At the DFT-r2SCAN level, InScN2 (Pmc21) shows a volume of 15.0 Å³ per atom.
At the DFT-HSE06 level, cubic BAs (F-43m) shows a volume of 13.6 Å³ per atom. In experiments on BAs (F-43m), the volume is 13.63 Å³/atom (diffraction).
At the SCAN+rVV10 level, HfTiAs (I4/mmm, #139) shows a volume of 16.9 Å³ per atom.
At the DFT-HSE06 level, YScAlInN4 (P2/m, #10) shows a volume of 11.6 Å³ per atom.
At the MACE-MPA-0+D3(BJ) (machine-learned potential) level, In2HfO5 (Cmcm) shows a volume of 14.5 Å³ per atom.
At the DFT-PBEsol level, Zr3Ti2C4N (Imm2, #44) shows a volume of 11.5 Å³ per atom.
According to DFT-PBEsol, NaCaNi4In4 (P-1, #2) has a volume of 19.5 Å³ per atom.
At the DFT-PBEsol level, CaCdV2O7 (C2) shows a volume of 14.2 Å³ per atom.
According to DFT-PBEsol, La2Ni4P3 (I-4m2) has a volume of 15.9 Å³ per atom.
According to DFT-r2SCAN, K4AuBr2Cl (P2/m, #10) has a volume of 35.1 Å³ per atom.
At the DFT-PBEsol level, Cd3HgZn6S10 (Pm, #6) shows a volume of 21.4 Å³ per atom.
At the DFT (LDA) level, Na2AgI2Cl (Immm, #71) shows a volume of 26.3 Å³ per atom.
According to r2SCAN+D3(BJ), CaRh2GeP (I4mm, #107) has a volume of 16.4 Å³ per atom.
At the DFT-r2SCAN level, ZrTaIr2 (P4/mmm, #123) shows a volume of 16.8 Å³ per atom.
According to DFT-PBEsol, WRh2Cu (I4/mmm, #139) has a volume of 13.5 Å³ per atom.
At the DFT-HSE06 level, Ag2SnSe3 (Cmc21, #36) shows a volume of 28.2 Å³ per atom.
At the MACE-MPA-0 (machine-learned potential) level, Mn4FeAl5 (P4/mmm, #123) shows a volume of 13.0 Å³ per atom.
According to DFT-PBEsol, ZnPb4Se4Te (I4mm, #107) has a volume of 27.8 Å³ per atom.
At the MACE-MPA-0 (machine-learned potential) level, Zr3TiMoC4 (Cm, #8) shows a volume of 13.2 Å³ per atom.
At the DFT-HSE06 level, Ag4SnSiS2Te4 (Cm, #8) shows a volume of 28.7 Å³ per atom.
At the DFT-HSE06 level, Mn2AlGaGe2 (Imma, #74) (remark: doubtful) shows a volume of 17.0 Å³ per atom.
At the DFT (LDA) level, PdSiS3 (C2/m, #12) shows a volume of 19.1 Å³ per atom.
At the PET-OMAD-S (machine-learned potential) level, Ta4NbMo (Amm2) shows a volume of 17.2 Å³ per atom.
According to DFT-r2SCAN, Sc2PtPdGa4 (Amm2, #38) has a volume of 16.8 Å³ per atom.
According to DFT-HSE06, KHS (R3m, #160) has a volume of 23.8 Å³ per atom.
At the r2SCAN+D3(BJ)-ATM level, NbCuSn (Pnma, #62) shows a volume of 16.9 Å³ per atom.
At the DFT-PBEsol level, La5ScAs2S (Cm, #8) shows a volume of 27.5 Å³ per atom.
At the r2SCAN+rVV10 level, Hf3S3Se2Te (Cm, #8) shows a volume of 24.8 Å³ per atom.
According to DFT-PBEsol, SrZnGa (Imm2, #44) has a volume of 22.7 Å³ per atom.
At the SevenNet-0 (machine-learned potential) level, SnS (P212121, #19) shows a volume of 26.0 Å³ per atom. As measured, SnS (Pnma) has a volume of 24.54 Å³/atom (diffraction).
According to DFT-PBEsol, V2Mo13 (P-1) has a volume of 15.0 Å³ per atom.
At the DFT-r2SCAN level, WIrRh (P21/m) shows a volume of 14.5 Å³ per atom.